DFT results

| Compound | Symmetry | Method | Remark | Result | experimental value |
|---|---|---|---|---|---|
| MgNpRuO6 | P4_2nm | DFT-r2SCAN | - | maximum local moment m_max 1.17 Bohr magnetons; saturation magnetization 0.00 T; energy change from FM to the most stable non-FM ordering -19 meV per magnetic atom | - |
| YV5Co3 | I4/mmm | DFT-r2SCAN | - | maximum local moment m_max 1.51 Bohr magnetons; saturation magnetization 0.19 T; absolute value of the spin polarization at EF 42 % | - |
| HfCrSn2 | Immm | DFT-r2SCAN | the magnetic order is undecided | maximum local moment m_max 2.89 Bohr magnetons; saturation magnetization 0.17 T; absolute value of the spin polarization at EF 23 % | - |
| Ruddlesden-Popper Sr3Mo2O7 | - | r2SCAN+rVV10 | - | maximum local moment m_max 0.81 Bohr magnetons; saturation magnetization 0.00 T; absolute value of the spin polarization at EF 0.00 %; energy change from FM to the most stable non-FM ordering -128 meV per magnetic atom | - |
| CuCrO4 | C2/c | r2SCAN+U | - | maximum local moment m_max 0.70 Bohr magnetons; saturation magnetization 0.00 T; energy change from FM to the most stable non-FM ordering -9 meV per magnetic atom | - |
| Mn4CuGe | P4/mmm | DFT-r2SCAN | - | maximum local moment m_max 3.69 Bohr magnetons; saturation magnetization 0.00 T; absolute value of the spin polarization at EF 0.00 %; energy change from FM to the most stable non-FM ordering -199 meV per magnetic atom | - |
| MnRu2O6 | P4_2/mnm | DFT-r2SCAN | - | maximum local moment m_max 2.54 Bohr magnetons; saturation magnetization 0.00 T | - |
| CuIn2GeO6 | Pbca | DFT-r2SCAN | - | maximum local moment m_max 0.65 Bohr magnetons; saturation magnetization 0.00 T; energy change from FM to the most stable non-FM ordering -5 meV per magnetic atom | - |
| MnAl3Ge | I4/mmm | DFT-r2SCAN | - | maximum local moment m_max 2.69 Bohr magnetons; saturation magnetization 0.00 T; absolute value of the spin polarization at EF 0.00 %; energy change from FM to the most stable non-FM ordering -5 meV per magnetic atom | - |
| CrSi | P2_13 | DFT-r2SCAN | the magnetic order is undecided | maximum local moment m_max 2.04 Bohr magnetons; saturation magnetization 0.28 T; absolute value of the spin polarization at EF 6 %; energy change from FM to the most stable non-FM ordering -20.9 meV per magnetic atom | - |
| TiRuO4 | I41/a | DFT-r2SCAN | - | maximum local moment m_max 0.99 Bohr magnetons; saturation magnetization 0.00 T; energy change from FM to the most stable non-FM ordering -144.7 meV per magnetic atom | - |
| Cr2Co4P3 | Pm | DFT-r2SCAN | - | maximum local moment m_max 2.67 Bohr magnetons; saturation magnetization 0.00 T; absolute value of the spin polarization at EF 0.00 %; energy change from FM to the most stable non-FM ordering -9 meV per magnetic atom | - |
| thiospinel MnSc2S4 | - | DFT-r2SCAN | - | maximum local moment m_max 4.22 Bohr magnetons; saturation magnetization 0.00 T; energy change from FM to the most stable non-FM ordering -7 meV per magnetic atom | ordered moment = 5.27 μB (cubic spinel, single crystal, for Mn, 1.38 K, single-crystal neutron diffraction refinement) |
| CsNaMn2P2 | P4/nmm | r2SCAN+rVV10 | - | maximum local moment m_max 3.79 Bohr magnetons; saturation magnetization 0.00 T; energy change from FM to the most stable non-FM ordering -506 meV per magnetic atom | - |
| Cu2PtRuO5 | P-1 | DFT-r2SCAN | - | maximum local moment m_max 0.85 Bohr magnetons; saturation magnetization 0.00 T | - |
| SrCuZnF7 | P2_1 | DFT-r2SCAN | - | maximum local moment m_max 1.19 Bohr magnetons; saturation magnetization 0.00 T; energy change from FM to the most stable non-FM ordering -21 meV per magnetic atom | - |